| compound | symmetry | case | measured | theory | remark | work function [eV] |
|---|---|---|---|---|---|---|
| 2H-TaS$_{2}$ | - | 2D slab, 3 layers | TaS2 (P63/mmc): work function = 5.6 eV | r2SCAN+D3(BJ) | - | 6.1 |
| Ni$_{5}$Pt(110) surface | P4/mmm | 3.6 Å film | - | r2SCAN | - | 5.2 |
| SnAg$_{3}$(0001) surface | P6$_{3}$/mmc | 4.7 Å film | - | r2SCAN | doubtful | 4.3 |
| Rh$_{2}$V$_{3}$Ta$_{3}$(10-10) surface | R32 | 10.0 Å film | - | r2SCAN+SOC | - | 4.1 |